With PBEsol, we obtain for the (111) surface of Co in Fm-3m (10.0 Å film) a density of states N(E) averaged over approximately EF ± 0.2 eV of 1.081 states/eV per atom, a spin polarization ratio near the Fermi energy of -72.26 % and a largest on-site spin moment of 1.824 μ_B.
Calculations on the ordered Cs0.25Rb0.75 (110) surface in Fm-3m (12.0 Å film) with PBEsol yield a density of states N(E) averaged over approximately EF ± 0.2 eV of 0.947 states/eV per atom.
Calculations on the TiIrSi2 (100) surface in Pmn2_1 (3.9 Å film) with PBEsol yield a γ_surf of 1.72 J m-2.
Calculations on a neutral vacancy on the Pt sublattice in L12 Pd3Pt (32-atom cell) with PBE (remark: doubtful) yield a density of states N(E) averaged over approximately EF ± 0.4 eV of 1.631 states/eV per atom.
With SevenNet-l3i5 (machine-learned potential), we obtain for the InGaNSb (11-20) surface in R3m (5.8 Å film) a γ_surf of 0.36 J m-2.
With PBE, we obtain for the (001) surface of rock-salt YSb in Fm-3m (12.4 Å film) a mean nearest-neighbour (NN) spacing of 3.060 Å, a slab thickness between the outermost nuclei of 9.570 Å and a minimum distance between any two atoms of 3.012 Å.
Calculations on N substituting for C in zinc-blende TiC in F-43m (25% N) with SCAN (remark: doubtful) yield a total spin magnetic moment of the cell of 0.000 μ_B and a largest on-site spin moment of 0.000 μ_B.
With SevenNet-l3i5 (machine-learned potential), we obtain for FeIrCo12 in R-3 a formation energy of 0.03 eV per atom.
With PBE, we obtain for the wolframite-type ScTaO4 (001) surface (5.2 Å film) a γ_surf of 1.13 J m-2.
Calculations on the ordered In0.2Al0.8P0.6As0.4 (11-20) surface in R3m (6.0 Å film) with PBE yield an electron affinity of 4.94 eV.
With PBE, we obtain for the B3BiAsSb (11-20) surface in P3m1 (5.5 Å film) (remark: doubtful: it includes the strain energy of another functional's geometry) a γ_surf of 0.89 J m-2.
Calculations on Mn2PdNi in P4/mmm with PBEsol (remark: without LO-TO splitting) yield a highest Γ-point phonon frequency of 249 cm-1.
Calculations on a neutral vacancy on the Nb sublattice (site 4 of 4) in Ta2Nb4C3 in Cm (27-atom cell) with LDA yield a mean outward displacement of first-shell atoms from the defect site of 0.086 Å and a maximum host-atom displacement Δr_max of 0.087 Å.
Calculations on PdPtF6 in R-3 with PBE yield a density of states N(E) averaged over approximately EF ± 0.2 eV of 1.181 states/eV per atom.
Calculations on the (101) surface of Ta2Si in I4/mcm (3.9 Å film) with PBE yield a density of states N(E) averaged over approximately EF ± 0.2 eV of 0.820 states/eV per atom.
Calculations on the BeZnO2 (110) surface in I-42d (6.1 Å film) with PBE yield a calculated electronic band gap of 2.60 eV.
Calculations on the (11-20) surface of L11 CuNi in R-3m (8.7 Å film) with PBEsol yield a γ_surf of 2.39 J m-2.
Calculations on SnHfO3 in R-3 with SevenNet-l3i5 (machine-learned potential) (remark: doubtful: it includes the strain energy of another functional's geometry) yield a formation energy of -2.58 eV per atom.
With PBEsol, we obtain for the (010) surface of Pt2Mo-type VNi2 in Immm (7.0 Å film) a work function of 4.61 eV.
Calculations on a neutral vacancy on the La sublattice in hexagonal La2O3 in P-3m1 (30-atom cell, La-rich) with PBE (remark: doubtful: it includes the strain energy of another functional's geometry) yield a defect formation enthalpy ΔHf of 12.25 eV.
Calculations on an isolated sheet of ZrSnSe4 in C2/m (2 layers) with PBE+D3(BJ) yield a work function of 5.86 eV.
Calculations on a neutral vacancy on the Al sublattice in ordered In1.5Al0.5O3 in R3 (40-atom cell, from the pure elements) with SevenNet-l3i5 (machine-learned potential) yield a defect formation enthalpy ΔHf of 11.72 eV.
With PBEsol, we obtain for the TiW3 (010) surface in Cmmm (6.7 Å film) a work function of 4.88 eV.
With r2SCAN, we obtain for a film with its surfaces parallel to the (110) planes of ZrSnS4 (about 8 Å thick ({100} on the underlying cubic axes)) an ionization potential (IP) of 6.41 eV.
With PBE, we obtain for a film with its surfaces parallel to the (110) planes of InN (about 8 Å thick, with Ti for the outermost In) a density of states N(E) averaged over approximately EF ± 0.2 eV of 0.503 states/eV per atom, a spin polarization ratio near the Fermi energy of 64.91 % and a largest on-site spin moment of 0.378 μ_B.
Calculations on a neutral Li-on-Ta antisite in ordered LiTa0.5Nb0.5O3 in R3 (40-atom cell) with PBE yield a mean outward displacement of first-shell atoms from the defect site of 0.144 Å and a maximum host-atom displacement Δr_max of 0.257 Å.
With PBE, we obtain for ordered W0.5Mo0.5Si2 in C2/m a density of states N(E) averaged over approximately EF ± 0.4 eV of 0.132 states/eV per atom, a GH of 184.9 GPa, an E_VRH of 429.7 GPa, a Poisson's ratio from the Hill-averaged bulk and shear moduli of 0.162, a longitudinal wave velocity of the polycrystalline aggregate of 7.588 km/s and a transverse wave speed cT in a polycrystalline solid of 4.820 km/s.
Calculations on a neutral interstitial H atom in tetragonal perovskite BaTiO3 (40-atom cell, from the pure elements) with PET-OMat-S (machine-learned potential) yield a defect formation enthalpy ΔHf of 3.05 eV.
With r2SCAN, we obtain for M-YNbO4 an ε(0) of 19.5.
Experimentally, InSe (P63/mmc) has a band gap of 1.34 eV (as the energy of the lowest free exciton, at 17 K, by optical absorption, on a single crystal). With HSE06@PBE, we obtain for beta-InSe a calculated minimum direct energy gap of 0.942 eV.
With PBE, we obtain for the (010) surface of HfTiSi2 in P21/m (7.4 Å film) (remark: doubtful: it includes the strain energy of another functional's geometry) a γ_surf of 1.91 J m-2.
Experiment gives bulk LiGaO2 (orthorhombic, Pna21) a band gap of 5.6 eV. With HSE06@PBE, we obtain for the (11-20) surface of alpha-LiGaO2 in R-3m (5.8 Å film) a calculated minimum direct energy gap of 4.185 eV.